| Crystal | Symmetry | Functional | Result | measured |
|---|---|---|---|---|
| Tl2BaO2 | R-3m | r²SCAN+rVV10 | gap slope with pressure -5.1 meV/GPa; calculated gap slope with log volume 0.18 eV; calculated least direct gap slope with log volume -0.44 eV; hydrostatic bulk modulus 35.8 GPa | - |
| BiMgIrO6 | P-31c | DFT (r2SCAN) | gap slope with pressure -7.4 meV/GPa; calculated gap slope with log volume 0.81 eV; calculated least direct gap slope with log volume 0.64 eV; log moment slope with log volume 0.32; hydrostatic bulk modulus 109 GPa | - |
| SrGe2O5 | Cmce | DFT (r2SCAN) | gap slope with pressure 46.3 meV/GPa; calculated gap slope with log volume -5.43 eV; calculated least direct gap slope with log volume -5.43 eV; hydrostatic bulk modulus 117 GPa | - |
| BaGeTeO6 | P-6c2 | DFT (r2SCAN) | gap slope with pressure 49.5 meV/GPa; calculated gap slope with log volume -4.92 eV; calculated least direct gap slope with log volume -6.00 eV; hydrostatic bulk modulus 99.3 GPa | - |
| ordered CuTe0.5Se1.5 | Cc | DFT (r2SCAN) | gap slope with pressure 5.3 meV/GPa; calculated gap slope with log volume -0.22 eV; calculated least direct gap slope with log volume -0.53 eV; hydrostatic bulk modulus 42.1 GPa | - |
| PdSiSe3 | C2/m | r²SCAN+rVV10 | gap slope with pressure -130 meV/GPa; calculated gap slope with log volume 2.79 eV; calculated least direct gap slope with log volume 3.07 eV; hydrostatic bulk modulus 21.4 GPa | - |
| Pb2InBr5 | P21/c | r²SCAN+rVV10 | gap slope with pressure -142 meV/GPa; calculated gap slope with log volume 3.70 eV; calculated least direct gap slope with log volume 3.70 eV; hydrostatic bulk modulus 26.1 GPa | - |
| Na4Ga3Si3O12Cl sodalite | - | DFT (r2SCAN) | gap slope with pressure 47.9 meV/GPa; calculated gap slope with log volume -2.88 eV; calculated least direct gap slope with log volume -2.88 eV; hydrostatic bulk modulus 60.2 GPa | - |
| LaMgON | Pca21 | DFT (r2SCAN) | gap slope with pressure -24.1 meV/GPa; calculated gap slope with log volume 2.28 eV; calculated least direct gap slope with log volume 2.44 eV; hydrostatic bulk modulus 94.3 GPa | - |
| Ca6Se5S | C2/m | r²SCAN+rVV10 | gap slope with pressure -43.4 meV/GPa; calculated gap slope with log volume 2.40 eV; calculated least direct gap slope with log volume 1.38 eV; hydrostatic bulk modulus 55.2 GPa | - |
| CaMn2HfO6 | R3 | r²SCAN+U | gap slope with pressure -29.3 meV/GPa; calculated gap slope with log volume 4.11 eV; calculated least direct gap slope with log volume 4.50 eV; log moment slope with log volume 0.14; hydrostatic bulk modulus 140 GPa | - |
| Sr(N3)F | P21/m | DFT (r2SCAN) | gap slope with pressure -0.4 meV/GPa; calculated gap slope with log volume 0.01 eV; calculated least direct gap slope with log volume -0.05 eV; hydrostatic bulk modulus 30.6 GPa | - |
| RbTiF5 | Imma | DFT (r2SCAN) | gap slope with pressure -2.6 meV/GPa; calculated gap slope with log volume 0.05 eV; calculated least direct gap slope with log volume -0.01 eV; hydrostatic bulk modulus 18.5 GPa | - |
| Mn2In2O7 | Fd-3m | r²SCAN+U | gap slope with pressure 12.5 meV/GPa; calculated gap slope with log volume -2.75 eV; calculated least direct gap slope with log volume -5.17 eV; log moment slope with log volume 0.62; hydrostatic bulk modulus 219 GPa | bulk modulus 240 GPa (powder, high-pressure X-ray diffraction) |
| MnGeOSe | P4/nmm | r²SCAN+rVV10 | gap slope with pressure -52.4 meV/GPa; calculated gap slope with log volume 2.38 eV; calculated least direct gap slope with log volume 2.46 eV; log moment slope with log volume 0.17; hydrostatic bulk modulus 45.5 GPa | - |
| C7H7NO3 | P-1 | r²SCAN+rVV10 | gap slope with pressure -119 meV/GPa; calculated gap slope with log volume 1.79 eV; calculated least direct gap slope with log volume 1.49 eV; hydrostatic bulk modulus 15.0 GPa | - |
| FeZr6Br14 | Cmce | r²SCAN+rVV10 | gap slope with pressure -20.0 meV/GPa; calculated gap slope with log volume 0.48 eV; calculated least direct gap slope with log volume 0.39 eV; hydrostatic bulk modulus 24.0 GPa | - |
| BaReH9 | Cmcm | DFT (r2SCAN) | gap slope with pressure -46.3 meV/GPa; calculated gap slope with log volume 1.52 eV; calculated least direct gap slope with log volume 1.52 eV; hydrostatic bulk modulus 32.9 GPa | BaReH9 (P63/mmc): bulk modulus 23.9 GPa (powder, X-ray diffraction in a diamond anvil cell to 33 GPa) |
| MgTe | R-3m | r²SCAN+rVV10 | gap slope with pressure -296 meV/GPa; calculated gap slope with log volume 4.82 eV; calculated least direct gap slope with log volume 1.78 eV; hydrostatic bulk modulus 16.3 GPa | - |
| RbAuTe2 | P4/mbm | r²SCAN+rVV10 | gap slope with pressure -83.3 meV/GPa; calculated gap slope with log volume 1.62 eV; calculated least direct gap slope with log volume 0.64 eV; hydrostatic bulk modulus 19.5 GPa | - |
| alpha-PbO2-type MnF2 | - | r²SCAN+U | gap slope with pressure -5.0 meV/GPa; calculated gap slope with log volume 0.40 eV; calculated least direct gap slope with log volume -0.16 eV; log moment slope with log volume 0.05; hydrostatic bulk modulus 79.5 GPa | MnF2 (P42/mnm): bulk modulus 86 GPa |
| C2H2BrN3Zn | P21/c | r²SCAN+rVV10 | gap slope with pressure 30.5 meV/GPa; calculated gap slope with log volume -0.44 eV; calculated least direct gap slope with log volume -0.76 eV; hydrostatic bulk modulus 14.6 GPa | - |
| SrAgScSe2S | Cmcm | DFT (r2SCAN) | gap slope with pressure -29.1 meV/GPa; calculated gap slope with log volume 1.64 eV; calculated least direct gap slope with log volume 1.10 eV; hydrostatic bulk modulus 56.4 GPa | - |
| Sr9Sn3O2 | P-3m1 | DFT (r2SCAN) | gap slope with pressure -36.5 meV/GPa; calculated gap slope with log volume 1.40 eV; calculated least direct gap slope with log volume 1.70 eV; hydrostatic bulk modulus 38.4 GPa | - |